First-principles data

A neutral O interstitial (O_{i}) in ordered Sc0.75Al0.25N in #123 (32-atom cell, chemical potentials of the pure elements) was studied in PBE (remark: doubtful: it includes the strain energy of another functional's geometry), where its formation energy equals -0.51 eV.

the CuPt-ordered Ga0.5Al0.5As(11-20) surface (6.1 Å thick film) was studied in LDA (remark: doubtful: it includes the strain energy of another functional's geometry), where its surface energy equals 0.89 J/m2.

galena (PbS) in Fm-3m was studied in PET-OMat-S (machine-learned potential), where its formation energy equals -0.55 eV/atom. As measured, it has a formation enthalpy of -98.3 kJ/mol, or -0.509 eV/atom (galena, 298.15 K).

Within HSE06@PBE, a (0001)-cut slab of Al2O3 (roughly 9 angstroms thick) is found to have an ionization energy of 7.94 eV.

C2Ca-II was studied in PBEsol, where its lattice constant a equals 6.517 Å, its lattice constant b equals 4.076 Å, its lattice constant c equals 7.293 Å, its density equals 2.286 g/cm³, its mean distance to the nearest neighbour equals 1.686 Å and its β of the conventional cell equals 106.0 °. In experiments on it, a = 6.6, b = 4.19, c = 7.31 Å (83 K, on the paper's own axes) and the density is 2.17 g/cm³ (II, X-ray density).

Within PBEsol, Cd substituting for Zn in Mg4ZnO5 in Immm (1 in 5) is found to have a substitution energy of 1.37 eV.

Within PBE, the KLaO3Pd(100) surface in #12 (19.6 Å thick film) is found to have a mean distance to the nearest neighbour of 2.229 Å, a distance between the film's outermost nuclei of 17.28 Å and a shortest distance between two atoms of 2.015 Å.

Within MS2, Ge4HfSi4TiZr2 in #5 is found to have a density of states within about 0.4 eV of the Fermi level of 0.337 states/eV per atom.

The (11-20) surface of layered LiCoO2 in R-3m (5.7 Å film) was studied in CHGNet 0.3.0+D3(BJ) (machine-learned potential), where its surface energy equals 1.28 J/m2.

A substitutional Li atom (Li_{Fe}) in bcc Fe (with 3.12% lithium) was studied in PBE, where its lattice constant a equals 2.831 Å, its mean distance from the doped site to its 8 nearest neighbours equals 2.457 Å and its change in volume per atom equals -0.152 %.

Within PBE0@PBE, ordered W0.5Mo0.5O3 in #38 is found to have a calculated band gap of 2.41 eV.

As2O7Si in #176 was studied in PBEsol, where its formation energy equals -1.44 eV/atom.

Within r2SCAN, Br at the O position (Br_{O}) (site 2 of 3) in LaNaO6Zr2 in #44 (on 1 of 18 sublattice sites) is found to have a lattice constant a of 5.798 Å, a lattice constant b of 8.430 Å, a lattice constant c of 5.732 Å, a mean distance from the doped site to its 2 nearest neighbours of 2.616 Å and a change in volume per atom of 3.612 %.

pyrophanite (MnO3Ti) in #148 was studied in PBE, where its largest spin moment on one atom equals 4.306 μB. In the lab, it shows an ordered moment of 4.529 μB (for Mn, 5 K, neutron powder diffraction).

Within r2SCAN, ordered CdSe0.75S0.25 in #215 is found to have a volume of 28.0 Å³/atom.

Cd2STe in P3m1 was studied in vdW-DF-cx, where its volume equals 30.1 Å³/atom.

Within PBE, Cu substituting for Ni in LuNi2B2C in I4/mmm (10% Cu) is found to have a lattice constant a of 3.472 Å, a lattice constant c of 10.62 Å, a mean distance from the doped site to its 4 nearest neighbours of 2.160 Å and a change in volume per atom of 0.678 %.

As4Ga3In2Sb in #160 was studied in PET-OMAD-S (machine-learned potential) (remark: without LO-TO splitting), where its highest zone-center phonon frequency equals 253 cm-1.

A 2D sheet of Bi2Sb2SeTe5 in #6 (1L nanosheet) was studied in LDA (remark: doubtful: it includes the strain energy of another functional's geometry), where its formation energy equals -0.11 eV/atom.

Within r2SCAN+D3(BJ), the ordered In0.5Ga0.5As(11-20) surface in #156 (6.3 Å thick film) (remark: doubtful: it includes the strain energy of another functional's geometry) is found to have a surface energy of 0.68 J/m2.

Cl substituting for Te (site 1 of 4) in TiPd2Te4Se2 in P3m1 (1 in 16) was studied in rev-vdW-DF2 (remark: doubtful: it includes the strain energy of another functional's geometry), where its substitution energy equals -1.03 eV.

Within PET-OMat-S (machine-learned potential), CoPdNi6Ge4Si4 in Cm is found to have a volume of 13.2 Å³/atom.

the cubic BiNa3(110) surface (10.8 Å thick film) was studied in PBEsol+D3(BJ), where its work function equals 3.37 eV.

A 2D sheet of MoReS4 in #6 (2 layers thick) was studied in PBE+D3(BJ), where its work function equals 4.38 eV.

Within PBE0@PBE, HfSSe in #156 is found to have a calculated widest gap near the Fermi level of 1.982 eV and a calculated gap between filled and empty levels of 1.982 eV.

Within PBEsol, O6Sr2TiZr in #87 is found to have a calculated widest gap near the Fermi level of 2.666 eV and a calculated gap between filled and empty levels of 2.666 eV.

A 2D sheet of O2W in #194 (3 layers thick) was studied in LDA, where its ionization energy equals 6.46 eV.

the CdHgSTe(11-20) surface in #156 (4.5 Å thick film) was studied in PBE, where its mean distance to the nearest neighbour equals 2.555 Å, its distance between the film's outermost nuclei equals 3.106 Å and its shortest distance between two atoms equals 2.477 Å.

The (010) surface of CuGaSeTe in Cc (12.5 Å film) was studied in RPBE, where its ionization energy equals 4.73 eV.

Within PBE, the Co3Cu(111) surface in #221 (8.2 Å thick film) (remark: doubtful) is found to have a density of states within about 0.2 eV of the Fermi level of 1.015 states/eV per atom and a spin polarisation near the Fermi level of -66.37 %.

Within PBEsol, the ordered Zr0.5Ti0.5Si(100) surface in #31 (7.4 Å thick film) is found to have a surface energy of 2.08 J/m2.

Within HSE06@PBE, a 2D sheet of ordered GeS0.5Se0.5 in #26 (1L nanosheet) is found to have a calculated smallest direct gap of 1.945 eV. Measurements on bulk GeS0.5Se0.5 (alloy, Pnma) find a smallest direct gap of 1.38 eV (polarised absorption and photoreflectance).